First-principles data

We ran r²SCAN on HfTa₂N [P4/nmm, No. 129] and found that its net spin moment is 0.00 μ_B/atom. We ran HSE06 on beryllium diphosphide (BeP₂) [P2₁/c, No. 14] and found that its theoretical minimum direct band gap is 1.77 eV, its ρ is 2.43 g/cc and its formation energy with respect to competing phases is -227 meV/atom. In experiments on BeP2 (phase not stated), the density is 2.49 g/cm³. We ran r²SCAN on HgAs2 [I4122] and found that its ρ is 7.45 g/cc, its E_coh is 2.04 eV atom⁻¹ and its total DOS at the Fermi energy is 0.11 per eV per atom. We ran r²SCAN on TiV₂C₃ [Immm, No. 71] and found that its ΔHf is -0.68 eV atom⁻¹. We ran r²SCAN on ScMoC₂ [P6₃/mmc, No. 194] and found that its ρ is 6.18 g/cc, its formation energy with respect to competing phases is 6 meV/atom, its E_coh is 6.68 eV atom⁻¹ and its total DOS at the Fermi energy is 0.69 per eV per atom. When Cs₄Mg₇Ge₆Sb₁₀ [R3c, No. 161] is calculated with r2SCAN+rVV10, the modulus of elasticity in shear is 21 GPa and the modulus of elasticity is 52 GPa. We ran r²SCAN on GaSn₃Sb₄ [Pm3̄m, No. 221] and found that its ΔHf is 0.06 eV atom⁻¹. We ran r²SCAN on CuPb₂ [P4₂/mnm, No. 136] and found that its average interband ε2 from 800 to 2500 nm is 30.0, its ⟨σ_abs⟩/V over the 700–1350 nm band for a small sphere in H₂O is 3.7 μm² per μm³ and its ⟨σ_abs⟩/V over the 400–700 nm band for a small sphere in H₂O is 10.2 μm² per μm³. We ran GGA-PBEsol on the (110) face of BaPtSi₂P [I4mm, No. 107] and found that its work function φ is 3.53 eV. When Hf₆O₂N [P3̄1m, No. 162] is calculated with r²SCAN, the theoretical E_gap is 0.00 eV. We ran r2SCAN+rVV10 on Mg₅Bi₂Sb₈ [I4₁22, No. 98] and found that its ΔHf is -0.21 eV atom⁻¹. We ran r²SCAN on Ga₂BP₃N₈ [R3, No. 146] and found that its ρ is 4.21 g/cc, its formation energy with respect to competing phases is -4 meV/atom and its E_coh is 4.94 eV atom⁻¹. We ran Boltzmann equation in PET-MAD, on a structure that the potential relaxed and DFT didn't, with Ti's mass set to 121.8 on MgTiSb2O8 [Cmm2] (temperature: 300, grain: 20, mass of: Ti, mass: 121.8) and found that its κph,avg (grain size 20 nm, T = 300 K, MLIP-BTE, mass of one species changed) is 5.43 W/m·K. When beryllium silicate (Be₂SiO₄) [I4̄2d, No. 122] is calculated with r²SCAN, the ΔHf is -2.93 eV atom⁻¹. Experiment gives Be2SiO4 (trigonal, R-3) a formation enthalpy of -2145 kJ/mol. When ScInS2 [R-3m] (temperature: 600, bands: hse06, carriers: holes, doping: 19) is calculated with AMSET without the carriers' screening of phonons (r2SCAN's bands fitted to HSE06's, with spin-orbit coupling), the S (AMSET, p = 10¹⁹ cm⁻³, T = 600 K) is 271 μV K⁻¹, the AMSET power factor S²σ at optimal hole doping at 600 K is 3.7 μW/(cm K²), the doping-optimised p-type AMSET power factor along the most favourable axis at 600 K is 7.3 μW/(cm K²), the AMSET peak σS² along the most favorable axis divided by σS² along the least favorable axis at equal p-type doping and 600 K is 4.0 and the p-type zT_max at 600 K for an assumed κ_lat is 0.18. We ran r²SCAN on MnP-type iridium monosilicide [Pnma, No. 62] and found that its ρ is 12.95 g/cc, its formation energy with respect to competing phases is -28 meV/atom, its E_coh is 6.63 eV atom⁻¹ and its total DOS at the Fermi energy is 0.35 per eV per atom. In the lab, IrSi (Pnma) shows a density of 13.1 g/cm³. We ran r2SCAN+rVV10 on the (102) face of La₃Al₂O₇ [I4/mmm, No. 139] and found that its work function φ is 2.60 eV. We ran r²SCAN on MgZn₄O₅ [Cmc2₁, No. 36] and found that its modulus of elasticity in shear is 44 GPa and its modulus of elasticity is 119 GPa. We ran r2SCAN+rVV10 on LiAlGe5 [C2] and found that its net spin moment is 0.00 μ_B/atom. We ran r2SCAN+rVV10 on the (112̄0) face of cesium hexafluorotantalate (CsTaF₆) [R3̄, No. 148] and found that its ionization energy is 9.95 eV. When YZrAl6 [P4/mmm] (spin-orbit: if heavy) is calculated with phonons alone in r2SCAN, at 300 K, the ρph(300 K) is 11.17 μΩ cm and the electron λ_mfp (300 K, r2SCAN, any SOC correction applied) is 13.9 nm. We ran HSE06 on LiNbO3-type magnesium titanate and found that its theoretical E_gap is 5.11 eV. As measured, MgTiO3 (geikielite, R-3) has a band gap of 3.7 eV. We ran an index that was given by hand on calcium magnesium nitride (CaMg₂N₂) [P3̄m1, No. 164] (gap: HSE06, wavelength: 193, period: 100, width: 30, height: 150) (remark: with an index that was given by hand) and found that its wire grid polarizer transmission (193 nm) is 28 %, its film n at 193 nm is 2.21 and its imaginary refractive index k of the film at 193 nm is 1.17. When YGaTe₂ [R3̄m, No. 166] is calculated with r2SCAN+rVV10, the volume is 30.7 Å³ per atom. When Ge2SbAsSe2 [P3m1] is calculated with r2SCAN+rVV10, the ρ is 5.64 g/cc and the E_coh is 3.37 eV atom⁻¹. We ran r2SCAN+rVV10 on the (131) face of LaAcO₂Te [Cmcm, No. 63] and found that its surface energy γ is 0.82 J/m2. When the (20-1) surface of (C2H6)(CH4)(HCl)2(PClF2) [P1] is calculated with r2SCAN+rVV10 (remark: perhaps lowered by a distortion), the surface energy γ is 0.07 J/m2. When α-SnSe [Pnma] is calculated with r²SCAN, the volume is 28.1 Å³ per atom. When SnSe (Fm-3m) is measured, the volume is 27.27 Å³/atom (diffraction). We ran Meep, on r2SCAN on C54 niobium disilicide and found that its wire-grid polarizer extinction ratio at 365 nm is 50.9 dB and its wire grid polarizer transmission (365 nm) is 60 %. We ran rev-vdW-DF2 on 2H-MoS2 [P63/mmc] and found that its volume is 17.9 Å³ per atom. Experimentally, it has a volume of 17.86 Å³/atom (diffraction). When K₂PrSbS₄ [P2/c, No. 13] is calculated with r2SCAN+rVV10, the volume is 27.4 Å³ per atom. When Ge₅P₆ [C2/m, No. 12] (temperature: 300) is calculated with r²SCAN, the phonon thermal conductivity along the c axis at room temperature from r2SCAN Boltzmann transport calculations is 10.41 W/m·K.